DFT results

Q: What does DFT (r2SCAN) give for Cu5Au4Al [P-1]?
A: The average volume per atom is 14 Å³/atom.

Q: What does DFT (r2SCAN) give for RbNaHgF6 [P312]?
A: The average volume per atom is 19 Å³/atom.

Task: estimate the DFT (r2SCAN) result for MgPtIn [P-62m].
Answer: average volume per atom 19 Å³/atom

Q: What does DFT (r2SCAN) give for Sr2MgWO6 [P21/c]?
A: The average volume per atom is 12 Å³/atom.

Task: estimate the r2SCAN+rVV10 result for Cs4NaPa3Se8 [R-3m].
Answer: average volume per atom 33 Å³/atom

Q: What does r2SCAN+rVV10 give for C8H16N4S2 [C2/c]?
A: The average volume per atom is 9 Å³/atom.

Q: What does DFT (r2SCAN) give for Mg3Ru2 [P4132]?
A: The average volume per atom is 17 Å³/atom.
In the lab, Mg3Ru2 (P4132) shows a volume of 16.63 Å³/atom (diffraction).

Task: estimate the DFT (r2SCAN) result for Ba5MgZn4 [P4/mmm].
Answer: average volume per atom 35 Å³/atom

Task: estimate the DFT (r2SCAN) result for ScMo2 [Fd-3m].
Answer: average volume per atom 18 Å³/atom

Task: estimate the r2SCAN+rVV10 result for AgBiSbS4 [Imma].
Answer: average volume per atom 25 Å³/atom

Q: What does r2SCAN+rVV10 give for K2NpGeSe4 [P2/m]?
A: The average volume per atom is 28 Å³/atom.

Q: What does DFT (r2SCAN) give for AgZnAlF6 [P-31c]?
A: The average volume per atom is 13 Å³/atom.

Task: estimate the DFT (r2SCAN) result for Ba8Ni2Cu [C2/m].
Answer: average volume per atom 48 Å³/atom

Task: estimate the DFT (r2SCAN) result for CuZnAuF6 [C2/c].
Answer: average volume per atom 13 Å³/atom

Q: What does DFT (r2SCAN) give for YScFe10 [Pmmm]?
A: The average volume per atom is 14 Å³/atom.

Task: estimate the r2SCAN+rVV10 result for Rb3PrNd2Te6 [C2/m].
Answer: average volume per atom 39 Å³/atom

Q: What does DFT (r2SCAN) give for Pd7Cu4Sn [P-3m1]?
A: The average volume per atom is 14 Å³/atom.

Q: What does DFT (r2SCAN) give for Rb2BrF7 [C2/c]?
A: The average volume per atom is 17 Å³/atom.

Q: What does r2SCAN+rVV10 give for CuNpCl6 [C2/m]?
A: The average volume per atom is 26 Å³/atom.

Task: estimate the r2SCAN+U result for Ca4NiCo3Si8O24 [P1].
Answer: average volume per atom 11 Å³/atom

Q: What does DFT (r2SCAN) give for MoPd2Cu [P4/mmm]?
A: The average volume per atom is 14 Å³/atom.

Task: estimate the DFT (r2SCAN) result for Fr2RbAsF6 [Fm-3m].
Answer: average volume per atom 21 Å³/atom

Q: What does DFT (r2SCAN) give for TaNi2B2 [Cmc21]?
A: The average volume per atom is 10 Å³/atom.

Q: What does DFT (r2SCAN) give for RhAuZn6 [Fmmm]?
A: The average volume per atom is 14 Å³/atom.